Simulation summary

formula  symmetry  system  method  remark  result  measured
As1 Cu1 In2 Se2  I-4m2, No. 119  -1.5% biaxial strain parallel to (001)  PBEsol+SOC  -  strain energy Es 2.472 meV atom⁻¹; half-trace of the in-plane stress tensor (compression negative) -1.053 GPa  -
B1 C3 Ti3  P4/mmm, No. 123  in the unit cell of Sc3BC3  HSE06  -  calculated Eg 0.00 eV  -
MoIr3  P63/mmc  -  r²SCAN  -  density of states within about 0.2 eV of the Fermi energy 0.572 states/eV per atom  -
Ag1 Al1 Te4 Zn2  I-42m, No. 121  -  optPBE-vdW  -  hole conductivity effective mass (directional harmonic mean) 0.203 m_0; Hill-averaged shear modulus GH 18.20 GPa; Young's modulus E in the Hill approximation 47.68 GPa; C11 57.59 GPa; C12 33.31 GPa  -
Co4 Ni1 Pd1 Y6  I4/mmm, No. 139  uniaxial strain ε = +2.4% along [100]  r²SCAN  -  lowest zone-center optical phonon frequency (negative if imaginary) 63.75 1/cm  -
Ti4TaV3Mn2  Amm2  +1% uniaxial strain along [100]  PBEsol  -  lowest zone-center optical phonon frequency (negative if imaginary) 65.96 1/cm  -
Au1 Nb4  Fmmm, No. 69  -  HSE06  -  ΔEf -0.08 eV/atom  -
Ag1 Au2 Sn2  P-3m1, No. 164  -  PET-OMAD-S (machine-learned potential)  -  lowest zone-center optical phonon frequency (negative if imaginary) 27.79 1/cm  -
PtPdAgSb  F-43m  -  AM05  -  average volume per atom 16.7 Å³ per atom  -
Ba2 C3  Pnnm, No. 58  -  MACE-MPA-0+D3(BJ) (machine-learned potential)  doubtful: it relaxed to a cell whose proportions differ from the given one's by over 8%  bulk modulus K 48 GPa  -
ordered Ba2Zn0.5Cd0.5  Cmmm, No. 65  -4.5% biaxial strain parallel to (001)  r²SCAN  -  average volume per atom 42.7 Å³ per atom  -
Pd2 Ta1  I4/mmm, No. 139  -  LDA  -  average volume per atom 15.2 Å³ per atom  Pd2 Ta1 (Immm): volume 15.36 Å³/atom (diffraction)